Simulation summary

Measurements on V3Ge (Pm-3n) find a volume of 13.48 Å³/atom (diffraction). With MS2, we obtain for A15-type V3Ge an average volume per atom of 13 Å³/atom. Calculations on NaLaIrO4 in I4mm, tetragonal with BLYP yield a N(E) within ~0.2 eV of E_F of 0.524 states/eV per atom.